First-principles data

With DFT-PBEsol, we obtain for the IrCoAl2 (110) surface (Fm-3m, cubic) (6.2 Å thick film) a density of states within about 0.2 eV of the Fermi level of 0.732 states/eV per atom. Calculations on the wurtzite cadmium selenide (11-20) surface (P6_3mc, hexagonal) (8.6 Å thick film) with PET-MAD-S 1.6+D3(BJ) (machine-learned potential) yield a surface energy of 0.43 J/m2. Calculations on the ilmenite cadmium metastannate (0001) surface (15.0 Å thick film) with MACE-MPA-0 (machine-learned potential) yield a surface energy of 0.63 J/m2. Calculations on the C54-titanium disilicide (010) surface (8.3 Å thick film) with DFT-PBE yield a surface energy of 1.86 J/m2. Calculations on Na7Al3O8 (P-1, triclinic) with B3LYP+D4 yield a calculated widest gap near the Fermi level of 4.899 eV and a calculated gap between filled and empty levels of 4.899 eV. With DFT-PBEsol, we obtain for Mg6Sb2PAs (C2/m, monoclinic) a density of states within about 0.4 eV of the Fermi level of 0.165 states/eV per atom. With optB88-vdW, we obtain for the (10-10) surface of NiAs-type PtSn (P63/mmc) (14.3 Å film) (remark: doubtful: it includes the strain energy of another functional's geometry) a surface energy of 1.18 J/m2. Calculations on the neutral Sc vacancy (site 2 of 2) in ordered Sc0.75In0.25N (R-3m, rhombohedral) (32 atoms per supercell) with DFT-PBEsol yield a mean outward shift of the defect site's first shell of neighbours of 0.135 Å and a largest shift of a host atom of 0.135 Å. Calculations on the CdHgZn2S4 (010) surface (Cm, monoclinic) (3.9 Å thick film) with DFT-PBEsol yield an ionization energy of 6.17 eV. Calculations on a substitutional As impurity at the Ge site in Ta2W2GeSi7 (Cm, monoclinic) (1 out of 4) with DFT-r2SCAN yield a substitution energy of -0.24 eV. With DFT-PBEsol, we obtain for HfZrRu2Sb2 (R3m, rhombohedral) a lattice constant a of 4.425 Å, a lattice constant c of 21.69 Å, a density of 9.687 g/cm³, a mean distance to the nearest neighbour of 2.703 Å and a shortest distance between two atoms of 2.696 Å. With r2SCAN+D4, we obtain for a substitutional Sb impurity at the Cd site in CdZn3SO3 (Pm, monoclinic) (ε_biaxial = +1.5%, strain plane (001) in the ordered-cell basis, doping level 1/4) (remark: doubtful: it includes the strain energy of another functional's geometry) a substitution energy of 1.68 eV. With mBJ, we obtain for nickel orthotellurate (R3, rhombohedral) a largest spin moment on one atom of 1.787 μB. In the lab, Ni3TeO6 (R3) shows an ordered moment of 2.03 μB (for Ni, neutron powder diffraction). With DFT-PBEsol, we obtain for Ti9WGe6 (Amm2, orthorhombic) a density of states within about 0.4 eV of the Fermi level of 0.794 states/eV per atom. With DFT-HSE06, we obtain for Sb4SeS2Te3 (Cm, monoclinic) (remark: doubtful: the step to a band edge, which was taken from another method's bands, may not hold here) a calculated band gap of 0.00 eV. Calculations on a neutral Li interstitial in galena (lead(II) sulfide) (Fm-3m, cubic) (supercell size: 32 atoms, chemical potential limit: Pb-rich) with DFT-PBE (remark: doubtful: it includes the strain energy of another functional's geometry) yield a formation energy of -0.23 eV. With DFT-PBEsol, we obtain for the AlFe2Si (110) surface (Fm-3m, cubic) (7.9 Å thick film) (remark: doubtful) a density of states within about 0.2 eV of the Fermi level of 1.242 states/eV per atom. With DFT (LDA), we obtain for the neutral O vacancy in tetragonal zirconium dioxide (supercell size: 24 atoms, chemical potential limit: O-rich) (remark: doubtful: it includes the strain energy of another functional's geometry) a formation energy of 6.55 eV. With CHGNet 0.3.0 (machine-learned potential), we obtain for AlIn3P4 (P-43m) a volume of 24.5 Å³/atom. Calculations on InGa2Al2Sb5 (R3m, rhombohedral) with PBE+D3 (remark: doubtful: it includes the strain energy of another functional's geometry) yield a formation energy of -0.15 eV/atom. With DFT-r2SCAN, we obtain for the Al2NP (11-20) surface (P3m1, trigonal) (3.5 Å thick film) a mean distance to the nearest neighbour of 1.902 Å, a distance between the film's outermost nuclei of 2.728 Å and a shortest distance between two atoms of 1.772 Å. Calculations on a neutral Hg vacancy in HgCdSeTe (R3m) (28-atom cell, from the pure elements) with PET-OMat-S (machine-learned potential) yield a formation energy of 1.82 eV. With DFT-PBEsol, we obtain for a substitutional Pb impurity at the Y site in In2YAlN4 (Pm, monoclinic) (1 out of 4) a lattice constant a of 5.490 Å, a lattice constant b of 3.453 Å, a lattice constant c of 6.161 Å, a mean distance from the doped site to its 4 nearest neighbours of 2.310 Å and a change in volume per atom of 0.533 %. With r2SCAN+rVV10, we obtain for neutral antisite Mo on the Te sublattice in ordered MoS1.5Te0.5 (P3m1, trigonal) (24 atoms per supercell) a net spin moment of the cell of 1.999 μB and a largest spin moment on one atom of 1.854 μB.